DFT results

PBEsol gives CsTlTiH6 in P3m1 (remark: without LO-TO splitting) a highest phonon wavenumber at q = 0 (without LO–TO splitting) of 1574 cm-1. AM05 predicts that LaAgOS in P4/nmm (remark: without LO-TO splitting) has a highest phonon wavenumber at q = 0 (without LO–TO splitting) of 459 cm-1. MACE-MPA-0+D3(BJ) (machine-learned potential) predicts that trigonal GaAlNP in #156 (under uniaxial strain of -1% in the [112̄0] direction) (remark: without LO-TO splitting) has a highest phonon wavenumber at q = 0 (without LO–TO splitting) of 603 cm-1. PET-OMAD-S (machine-learned potential) predicts that tetragonal Cd₃Al in #123 (remark: without LO-TO splitting) has a highest phonon wavenumber at q = 0 (without LO–TO splitting) of 210 cm-1. PBE predicts that cubic AlN in #216 (-1% (111) biaxial strain) (remark: without LO-TO splitting) has a highest phonon wavenumber at q = 0 (without LO–TO splitting) of 655 cm-1. In the lab, AlN (F-43m) shows a highest zone-centre phonon of 646 cm⁻¹ (film, infrared spectroscopic ellipsometry). r2SCAN predicts that SnGe2Si3N8 in Pm (-2.4% biaxial strain in the (010) plane) (remark: without LO-TO splitting) has a highest phonon wavenumber at q = 0 (without LO–TO splitting) of 1057 cm-1. MACE-MPA-0 (machine-learned potential) gives trigonal InGa₂BSb₄ in #156 (remark: without LO-TO splitting) a highest phonon wavenumber at q = 0 (without LO–TO splitting) of 460 cm-1. PBEsol gives cubic WAu in #221 (remark: without LO-TO splitting) a highest phonon wavenumber at q = 0 (without LO–TO splitting) of 103 cm-1.